| Compound | Symmetry | Method | Cell volume per atom [Å3/atom] | experimental value |
|---|---|---|---|---|
| Te | C2 | PBEsol | 31.7 | Te (P3121): volume = 33.94 Å³/atom (diffraction) |
| ordered CaTe0.5Se0.5 | P4/mmm | PBEsol | 28.4 | - |
| ZnSiN2 | P3m1 | PET-MAD-S 1.6+D3(BJ) (machine-learned potential) | 10.3 | - |
| CuBaO2 | Cmcm | PBEsol | 16.1 | - |